Simulation summary

HSE06 run on yttrium phosphide YP5 in No. 11, uniaxial strain ε = +1.6% along [010] finished: lattice constant a = 4.926 Å, lattice constant b = 9.535 Å, lattice constant c = 5.331 Å, density = 3.307 g/cm³, mean distance to the nearest neighbour = 2.297 Å, shortest distance from Y to its first shell of neighbours = 2.937 Å
r2SCAN run on Ni-Co-Pd compound Ni2Co3Pd in No. 187, -1% isotropic strain within the (11-20) plane finished: lattice constant a = 2.535 Å, lattice constant c = 12.16 Å, density = 9.735 g/cm³, mean distance to the nearest neighbour = 2.454 Å, shortest distance from Co to its first shell of neighbours = 2.437 Å, longest distance from Co to its first shell of neighbours = 2.631 Å
r2SCAN run on Mg-In-Ga compound Mg2InGa in No. 123 finished: lattice constant a = 3.161 Å, lattice constant c = 8.259 Å, density = 4.690 g/cm³, mean distance to the nearest neighbour = 2.972 Å
r2SCAN run on Y-Rh-Ni-In compound YRhNiIn in No. 44 finished: lattice constant a = 4.630 Å, lattice constant b = 4.631 Å, lattice constant c = 6.554 Å, density = 8.634 g/cm³, mean distance to the nearest neighbour = 2.836 Å, mean distance from Y to its 8 nearest neighbours = 2.836 Å
PBEsol run on AlCoRhNi in Pmmm finished: lattice constant a = 3.523 Å, lattice constant b = 3.627 Å, lattice constant c = 3.734 Å, density = 8.616 g/cm³, mean distance to the nearest neighbour = 2.528 Å
r2SCAN run on MgGeP2O8 in No. 12, uniaxial strain ε = +2% along [001] finished: lattice constant a = 7.666 Å, lattice constant b = 5.130 Å, lattice constant c = 6.489 Å, density = 3.735 g/cm³, mean distance to the nearest neighbour = 1.591 Å, shortest distance from Mg to its first shell of neighbours = 1.964 Å
r2SCAN run on potassium scandium selenide KScSe2 in No. 160 finished: lattice constant a = 3.978 Å, lattice constant c = 22.99 Å, density = 3.825 g/cm³, mean distance to the nearest neighbour = 2.866 Å, mean distance from K to its 6 nearest neighbours = 3.278 Å
r2SCAN run on BaAuGe in P63/mmc finished: lattice constant a = 4.457 Å, lattice constant c = 9.849 Å, density = 7.976 g/cm³, mean distance to the nearest neighbour = 2.903 Å
HSE06 run on YSc2InN4 in Pmmm finished: lattice constant a = 3.280 Å, lattice constant b = 4.682 Å, lattice constant c = 6.490 Å, density = 5.825 g/cm³, mean distance to the nearest neighbour = 2.295 Å
r2SCAN run on NbIr3 in Pm-3m finished: lattice constant a = 3.899 Å, density = 18.75 g/cm³, mean distance to the nearest neighbour = 2.757 Å, shortest distance from Ir to its first shell of neighbours = 2.757 Å, longest distance from Ir to its first shell of neighbours = 2.757 Å; vs measured: a = 3.89 Å (diffraction), density = 18.8 g/cm³ (L12)
r2SCAN run on gallium aluminum arsenide Ga2AlAs3 in No. 119, pressurized to 0.5 GPa finished: lattice constant a = 4.005 Å, lattice constant c = 16.94 Å, density = 4.781 g/cm³, mean distance to the nearest neighbour = 2.448 Å, shortest distance from Ga to its first shell of neighbours = 2.449 Å, longest distance from Ga to its first shell of neighbours = 2.453 Å
HSE06+D3 run on PF5 in P63/mmc, at 1 GPa finished: lattice constant a = 5.420 Å, lattice constant c = 5.987 Å, density = 2.747 g/cm³, mean distance to the nearest neighbour = 1.551 Å, shortest distance from F to its first shell of neighbours = 1.533 Å, longest distance from F to its first shell of neighbours = 1.587 Å; vs measured: PF5 (hexagonal, P63/mmc) at ambient pressure: a = 5.563, c = 6.176 Å (frozen solid)